First-principles data

Q: What does DFT-LDA give for Cu₄O₁₀SSe (Cm, #8)?
A: The net magnetization is 0.02 Bohr magnetons per atom.

Q: What does GGA-PBEsol give for FeNi₃(1 0 0) surface (I4/mmm, #139) (7.0 Å slab)?
A: The net magnetization is 1.23 Bohr magnetons per atom.

Task: estimate the GGA-PBE result for a (001) film of MnS (about 12 Å thick) (remark: not the ground state).
Answer: net magnetization 2.10 Bohr magnetons per atom

Task: estimate the GGA-PBE result for AgTi₂Zn(1 1 0) surface (P4/mmm, #123) (6.0 Å slab).
Answer: net magnetization 0.13 Bohr magnetons per atom

Task: estimate the r²SCAN result for CoFe(112̄0) surface (P6̄m2, #187) (7.5 Å slab).
Answer: net magnetization 2.43 Bohr magnetons per atom

Q: What does optB86b-vdW give for Ni2In-type CoGeMn?
A: The net magnetization is 1.02 Bohr magnetons per atom.
Experiment gives it a saturation moment per atom of 0.9267 μB (hexagonal Ni2In-type, literature measurement).

Task: estimate the GGA-PBE result for fcc Co(1 1 0) surface (12.4 Å slab).
Answer: net magnetization 1.70 Bohr magnetons per atom

Task: estimate the GGA-PBEsol result for a (001) slab of ordered PtGe₀.₅Si₀.₅ (film thickness ~7 Å, plane indexed on the ordered lattice, V replacing the outermost Ge atoms).
Answer: net magnetization 0.25 Bohr magnetons per atom

Task: estimate the GGA-PBE result for the (110) surface of bcc Fe (Im-3m) (8.0 Å film).
Answer: net magnetization 2.48 Bohr magnetons per atom

Q: What does HSE give for NiO₆PbSrW (F4̄3m, #216)?
A: The net magnetization is 0.20 Bohr magnetons per atom.

Task: estimate the GGA-PBE result for a (11-20) film of CrB2 (about 7 Å thick, with W for the outermost Cr).
Answer: net magnetization 0.00 Bohr magnetons per atom

Task: estimate the r²SCAN result for a (100) slab of O₂V (thickness of about 9 Å, with substitution of the outermost O by Se).
Answer: net magnetization 0.42 Bohr magnetons per atom